[r2SCAN meta-GGA] Si: the Si(001) surface with 3 Ge and 1 Si added, structure 0aad6d: relative energy (starting structure = 0) = -0.88 eV
[VASP (PBE, initial state)] H2N–Si–O–Si(NH)–H dimers at +1.5% strain: ΔBE(O 1s) = -0.27 eV, ΔBE(N 1s) = -0.30 eV, Si 2p binding energy shift of the left atom = 0.58 eV, Si 2p CLS (right atom) = 0.39 eV
[our DFT code (LDA)] Ca–MgS–InP(110) heterostructure with 3 atomic planes of MgS: electron barrier Φ_e = 0.138 eV, work per unit area to separate the interface into two free surfaces = 1.31 J/m^2
[our DFT code (r²SCAN)] CdTe:P ([P] = 10^17.3 cm⁻³, growth temperature 600 °C, anion share 0.1): log10 hole carrier concentration (cm-3) = 17.24, acceptor energy level = 0.0498 eV, log10 of the number of compensating elementary charges per cm³ = 13.46, supersaturation of the dopant = -0.684 eV
[r2SCAN meta-GGA] NbRe47 (No. 189): V/N = 15 Å³ per atom
[r²SCAN+rVV10] Cs3Sr2Al10Ge2 (No. 139): E_f = -0.2 eV atom⁻¹
[our DFT code (PBEsol)] Cu: the Cu(100) surface with 2 Cu and 1 Si added, structure d4566f: relative energy (starting structure = 0) = -0.43 eV
[vdW-DF-cx] Zn2TeSe (No. 115): magnetic moment per atom = 0.0 Bohr magnetons per atom
[DFT-LDA] NaSrPd4(221) slab (No. 65): surface energy per unit area = 1.2 J/m^2
[GGA-PBE] La2Sb (No. 139): E_f = -0.9 eV atom⁻¹; vs lab value: formation enthalpy -293.8 kJ/mol (300 K, direct-reaction isoperibol calorimetry)
[r2SCAN meta-GGA] Zr3Mo2Si3 (No. 193): mass density = 6.72 g cm⁻³, energy relative to competing phases = 73 meV per atom, atomisation energy per atom = 6.04 eV atom⁻¹, DOS(E_F) = 0.38 per eV per atom
[r2SCAN meta-GGA] La3Lu5Ni8 (No. 221): V/N = 19 Å³ per atom
[PBEsol line-up and work functions (HSE06 valence edge cancels)] Au on H on GaP(110): S parameter for Fermi-level pinning = 0.45
[r2SCAN meta-GGA] Rb3WO4F (No. 74): magnetic moment per atom = 0.0 Bohr magnetons per atom
[PET-MAD] NaLi2Au(111) slab (No. 225): NH3 dissociation TS energy from a machine-learning potential on structures it optimized = 0.53 eV, E_ads(NH3, molecular) (MLIP energies and geometries) = -0.55 eV, co-adsorption energy of neighbouring NH3 fragments from a machine-learning interatomic potential at its own optimised geometries = -0.57 eV
[our DFT code (PBE)] NbN/13 ML AlN/GaN at +0% strain with In in channel monolayer 2 (remark: planes in order from the GaN): areal carrier density = 35.0 10¹²/cm², average barrier height = 1.60 eV, lowest buckling distance among the nitride planes = 0.57 Å, depth of the electron gas = 3.71 Å, intersubband spacing = 0.861 eV
[GGA-PBE] rock salt LaBi: magnetic moment per atom = 0.0 Bohr magnetons per atom
[r²SCAN+rVV10] NaAlSi3 (No. 156): V/N = 21 Å³ per atom
[VASP (PBEsol with hybrid band edges)] 4H-SiC, doped with 10^17.9 cm⁻³ Al, grown at 2100 °C with anion share 1: log10 hole carrier concentration (cm-3) = 15.80, log10 of the number of compensating elementary charges per cm³ = 14.71, supersaturation of the dopant = -1.69 eV
[r2SCAN meta-GGA] K2Ag2GeS4 (No. 70): V/N = 25 Å³ per atom; vs lab value: K2Ag2GeS4 (C2/c): volume 24.66 Å³/atom (diffraction)
[HSE06 hybrid DFT] Sr(OH)Br (C2/m): calculated band gap E_g = 5.8 eV
[r2SCAN meta-GGA] Nb3Os (P4/mmm): magnetic moment per atom = 0.0 Bohr magnetons per atom
[r2SCAN meta-GGA] beta-Li3PO4: magnetic moment per atom = 0.0 Bohr magnetons per atom
[VASP (PBEsol, Makov-Payne)] three-coordinate oxygen vacancy neighboring niobium in a 5 nm HfO2 film with a 3.5 nm SiO2 underlayer: binding energy E_b = -0.505 eV, program/erase window = 3.12 V, log₁₀(t_ret/s) = 9.83, base-10 logarithm of the erase time t_erase in s = -1.36